DFT results

formula	space group	case	experiment	theory	remark	net magnetic moment μ [μB per atom]
Ta$_{2}$MnFeRu$_{4}$	I4/mmm	-	-	HSE06	-	1.13
Ni10SnSi	C2/m	-	-	HSE06	doubtful: the cell isn't fully relaxed	0.52
Sc4LiCu	Cmmm	-	-	SCAN+rVV10	doubtful: a missing or small moment may come from starting with too little spin, or none	0.10
NiGa$_{2}$S$_{4}$	C2/m	ε_[010] = -4.5%, uniaxial	-	OFR2	-	0.00
WV$_{3}$S$_{8}$	P$\bar{6}$m2	-	-	HLE17	-	0.25
Co$_{2}$FeGa	P4/mmm	-	Co2FeGa (Fm-3m): saturation moment per atom = 1.292 μB	r²SCAN+rVV10	-	1.28
CsNaMoCl$_{6}$	P312	-	-	TASK	-	0.22
CaFeO$_{2}$	P4/mmm	in the unit cell of CaCuO$_{2}$	-	WC	-	0.73
Mg$_{3}$Mn$_{2}$HgSe$_{6}$	P3m1	in the unit cell of Mg$_{3}$Mn$_{2}$HgS$_{6}$	-	r2SCAN	-	0.83
ScNb$_{2}$Mn$_{3}$	P4/mmm	-	-	HSE06	doubtful: the run may have ended in a false, metastable or unconverged electronic or spin state	0.57
Pt$_{3}$Ni$_{2}$Ag	P4/mmm	-	-	r2SCAN	-	0.48
GdTaO$_{4}$	P2/c	+1% (001) biaxial strain	unstrained GdTaO4 (C2/c): saturation moment per atom = 1.147 μB (powder, saturating magnetisation at 2 K and 9 T)	rev-vdW-DF2+U	-	1.17